{"formula": "ordered LiGa₀.₅Al₀.₅O₂", "sg": "C2/m", "xc": "PBEsol", "cell parameter a [Å]": 9.686, "length of lattice vector b [Å]": 2.856, "unit cell dimension c [Å]": 4.960, "ρ_calc [g/cm3]": 4.288, "average nearest-neighbour interatomic distance [Å]": 1.976, "β (conventional cell) [°]": 99.74}
{"formula": "MnAu2", "sg": "I4/mmm", "case": "at 15 GPa", "xc": "LDA", "magnetic moment [μB/atom]": 1.29, "measured": "MnAu2 (I4/mmm) at ambient pressure: saturation moment per atom 1.16 μB (in a saturating field, field-induced ferromagnetic state, above 20 kOe)"}
{"formula": "cubic sodium metatantalate", "sg": "Pm3̄m", "xc": "LDA", "cell parameter a [Å]": 3.925, "ρ_calc [g/cm3]": 6.920, "average nearest-neighbour interatomic distance [Å]": 2.125, "d_min(Ta–first shell) [Å]": 1.962, "longest Ta bond length in the first coordination shell [Å]": 1.962, "measured": "a = 3.89 Å (perovskite, cubic perovskite cell); NaTaO3 (perovskite type, Pnma): density 7.119 g/cm³ (X-ray cell volume)"}
{"formula": "ZnSnO₂", "case": "atomically thin sheet", "xc": "PBE+D3", "average in-plane Young's modulus of the sheet [N/m]": 28.81}
{"formula": "zinc-blende AlP", "sg": "F-43m", "case": "-3% biaxial strain in the (110) plane", "xc": "GFN1-xTB (tight binding)", "lowest ω_opt(Γ) (< 0 if imaginary) [cm⁻¹]": 380.1}
{"formula": "BaBPF₁₀", "sg": "P6̄2m", "xc": "PBE", "cell parameter a [Å]": 10.60, "unit cell dimension c [Å]": 6.235, "ρ_calc [g/cm3]": 3.028, "average nearest-neighbour interatomic distance [Å]": 1.632, "d_min(Ba–first shell) [Å]": 2.647, "longest Ba bond length in the first coordination shell [Å]": 2.989, "measured": "a = 10.225, c = 6.154 Å (single crystal, 200 K, single-crystal X-ray diffraction)"}
{"formula": "ordered CdSn₀.₅Si₀.₂₅Ge₀.₂₅O₃", "sg": "R3̄", "xc": "r2SCAN+rVV10", "V/N [Å³/atom]": 10.9}
{"formula": "ordered Mg₀.₂₅Zn₀.₇₅O", "sg": "Cm", "xc": "PET-OMat-S+D3(BJ) (machine-learned potential)", "total-energy difference E − E(ordered Cc) [meV per atom]": -0.292}
{"formula": "BaSnZr₂O₆", "sg": "Cmcm", "xc": "PBE", "electron effective mass m* [mₑ]": 0.64}
{"formula": "ordered MgS₀.₂₅Se₀.₂₅Te₀.₅", "sg": "I4/mmm", "xc": "PBE", "total-energy difference E − E(ordered P4/mmm) [meV per atom]": -38.27}
{"formula": "Hf₂WVO₈", "sg": "Cmmm", "xc": "WC", "theoretical electronic band gap [eV]": 0.00}
{"formula": "DyTlSeTe", "sg": "R3m", "xc": "MACE-MPA-0 (machine-learned potential)", "B_0 [GPa]": 32}
{"formula": "SnSiO4", "sg": "C2", "xc": "PBE", "cell parameter a [Å]": 9.141, "length of lattice vector b [Å]": 5.271, "unit cell dimension c [Å]": 9.177, "ρ_calc [g/cm3]": 3.168, "average nearest-neighbour interatomic distance [Å]": 1.768, "β (conventional cell) [°]": 91.69}
{"formula": "MoC2", "sg": "P6222", "xc": "LDA", "remark": "doubtful: it includes the strain energy of another functional's geometry", "formation enthalpy [eV atom⁻¹]": 1.16}
{"formula": "Cd₂MnTe₃", "sg": "Cm", "case": "+2% uniaxial strain along [010]", "xc": "PBEsol", "theoretical electronic band gap [eV]": 1.07}
{"formula": "rock-salt aluminium nitride", "xc": "PBEsol+D3", "B_0 [GPa]": 265, "measured": "bulk modulus 221 GPa (rocksalt)"}
{"formula": "Cr2F3Cl3", "case": "sheet", "xc": "HSE03", "magnetic moment [μB/atom]": 0.75}
{"formula": "Ba₅Co₂Cr₃O₁₄", "sg": "P1", "xc": "PBE+U", "V/N [Å³/atom]": 14.8}
{"formula": "ZnIn₂SnO₆", "sg": "P6̄m2", "xc": "r2SCAN", "formation enthalpy [eV atom⁻¹]": -1.61}
{"formula": "rhombohedral barium metatitanate", "case": "+3% biaxial strain in the (0001) plane", "xc": "WC", "remark": "doubtful: the result may have an error that comes from the set-up or the analysis", "directionally averaged hole effective mass (harmonic mean) [mₑ]": 1.325}
{"formula": "KHfPBr₂", "sg": "P6̄m2", "xc": "GW (G₀W₀@LDA)", "theoretical smallest direct gap [eV]": 2.277}
{"formula": "ordered Mg₀.₅Zn₀.₅O", "sg": "Cm", "case": "at 3 GPa", "xc": "PBE+D3(BJ)", "theoretical smallest direct gap [eV]": 2.034, "measured": "Mg0.5Zn0.5O (alloy, P63mc): band gap 4.5 eV (film)"}
{"formula": "ordered HfSi₀.₇₅Ge₀.₂₅", "sg": "P2/m", "xc": "PBEsol", "remark": "without LO-TO splitting", "highest Γ-point phonon frequency [cm⁻¹]": 352}
{"formula": "AlBAs₂", "sg": "Amm2", "xc": "LDA", "formation enthalpy [eV atom⁻¹]": 0.41}